Calculated properties

| Compound | Space group | Functional | Remark | Result | expt. |
|---|---|---|---|---|---|
| Fm-3m NaF(100) on R-3m AgInO2(01-12) | - | r2SCAN+rVV10 | - | work of separation W_sep 0.853 J m-2; shortest film–substrate distance 2.19 angstrom; interfacial dipole -1.62 eV | - |
| hexagonal hafnium diboride | - | DFT (r2SCAN) | - | volume 10 Å³/atom | volume 9.90 Å³/atom (diffraction) |
| Pd7In3 | C2/m | r2SCAN+rVV10 | - | interfacial adhesion work with SrTiO3(001) computed using r2SCAN+rVV10 1.08 J m-2; wetting ratio with the (001) surface of SrTiO3 calculated using r2SCAN with rVV10 nonlocal correlation 0.33 | - |
| InSe(0001) (P63/mmc) covered by hexagonal CdBr2(0001) [4H polytype] | - | r2SCAN+rVV10 with HSE06 band edges | - | valence band lineup (CdBr2 measured from InSe) -2.20 eV; conduction band lineup (CdBr2 measured from InSe) 0.565 eV | - |
| cubic CdS(110) deposited on rhombohedral Ba3W2O9(01-12) | - | r2SCAN+rVV10 | - | work of separation W_sep 0.604 J m-2; shortest film–substrate distance 2.39 angstrom; interfacial dipole 1.03 eV | - |
| monoclinic Te2O5(001) deposited on cubic Li2Se(110) | - | r2SCAN+rVV10 | - | work of separation W_sep 0.917 J m-2; shortest film–substrate distance 1.81 angstrom | - |
| RuAl(110)/single-layer PdSe2 | - | r2SCAN+rVV10 with HSE06 band edges | the sheet didn't stay whole; this method failed a lab check: a barrier's change between two contacts, against spectra | Schottky barrier to the conduction band 0.879 eV; Schottky barrier to the valence band 1.37 eV | - |
| hexagonal Ru(10-10) deposited on orthorhombic Ti9Se2(010) | - | r2SCAN+rVV10 | - | work of separation W_sep 3.89 J m-2; shortest film–substrate distance 2.27 angstrom; contact potential Vc 0.815 eV | - |
| Ca2Mn2ZnAs2O2 | I4/mmm | DFT (r2SCAN) | - | lattice mismatch strain on Fe(001) (best symmetry-preserving match) 1.0 %; area of the smallest cell lattice-matched to iron (001) to within 2% 16 Å²; lattice mismatch strain with Fe(001) for the best simple match that retains symmetry 1.0 %; strain ε at the optimal simple lattice match with Fe(001) 1.0 % | - |
| hexagonal AuSn(0001) deposited on hexagonal AlN(11-20) | - | r2SCAN+rVV10 | - | shortest film–substrate distance 2.19 angstrom | - |
| R3m NiS(11-20) on Fm-3m K2Te(111) | - | r2SCAN+rVV10 with HSE06 band edges | this method failed a lab check: a barrier's change between two metals on one substrate | Schottky barrier to the conduction band 2.46 eV; Schottky barrier to the valence band 0.318 eV | - |
| orthorhombic Ag3Sn(001) deposited on cubic MgO(100) | - | r2SCAN+rVV10 | - | shortest film–substrate distance 2.48 angstrom; interfacial dipole 1.30 eV | - |
| cubic GaAs(110) covered by orthorhombic SrZrO3(001) | - | r2SCAN+rVV10 with HSE06 band edges | - | valence band lineup (SrZrO3 measured from GaAs) -3.56 eV; conduction band lineup (SrZrO3 measured from GaAs) 0.433 eV | - |
| strontium nickelate | Pnma | DFT (r2SCAN) | - | mass per unit volume 5.36 g/cc; energy relative to competing phases -76 meV per atom; energy of cohesion 4.95 eV/atom | - |
| tetragonal MgGeP2(100) covered by hexagonal Ti(10-11) | - | r2SCAN+rVV10 with HSE06 band edges | this method failed a lab check: a barrier's change between two metals on one substrate | Schottky barrier to the conduction band 0.898 eV; Schottky barrier to the valence band 1.19 eV | - |
| cubic Al(110) deposited on cubic SiGe(110), lattice match 2 | - | r2SCAN+rVV10 | this method failed a lab check: work of separation | work of separation W_sep 1.71 J m-2 | - |
| tetragonal ZnSb2O6(100) covered by cubic Ag(100) | - | r2SCAN+rVV10 with HSE06 band edges | this method failed a lab check: a barrier's change between two metals on one substrate | Schottky barrier to the conduction band -0.116 eV; Schottky barrier to the valence band 2.93 eV | - |
| cubic LaPd3(110) deposited on cubic ZnS(110) | - | r2SCAN+rVV10 | - | shortest film–substrate distance 2.34 angstrom; interfacial dipole -0.727 eV | - |
| Fm-3m PrH2(111) on F-43m BAs(111)B | - | r2SCAN+rVV10 | - | shortest film–substrate distance 2.92 angstrom | - |
| Pm-3m SrTiO3(110) on Fd-3m MgSc2S4(110), fit 2 | - | r2SCAN+rVV10 | - | work of separation W_sep 0.989 J m-2; shortest film–substrate distance 2.00 angstrom; interfacial dipole 0.595 eV | - |
| cubic Co2MnSi(110) deposited on orthorhombic Sr2Ta2O7(010) | - | r2SCAN+rVV10 | this method failed a lab check: work of separation | work of separation W_sep 0.841 J m-2 | - |
| Fm-3m CdF2(111) on P42/mnm ZnF2(100), fit 2 | - | r2SCAN+rVV10 | - | work of separation W_sep 0.783 J m-2; shortest film–substrate distance 1.95 angstrom; interfacial dipole -1.04 eV | - |
| InxGa1−xAs (x = 0.375)/InxAl1−xP (x = 0.5625) heterostructure grown on In0.25Ga0.75As(001) | - | HSE06+SOC | - | conduction band lineup (In0.5625Al0.4375P measured from In0.375Ga0.625As) 0.598 eV; valence band lineup (In0.375Ga0.625As measured from In0.5625Al0.4375P) 0.712 eV; computed Eg(In0.375Ga0.625As) 0.770 eV; computed Eg(In0.5625Al0.4375P) 2.08 eV | - |
| Fm-3m ErAs(100) on Pnnm FeP2(101) | - | r2SCAN+rVV10 with HSE06 band edges | this method failed a lab check: a barrier's change between two metals on one substrate; 4f levels left out | Schottky barrier to the conduction band 0.520 eV; Schottky barrier to the valence band 1.09 eV | - |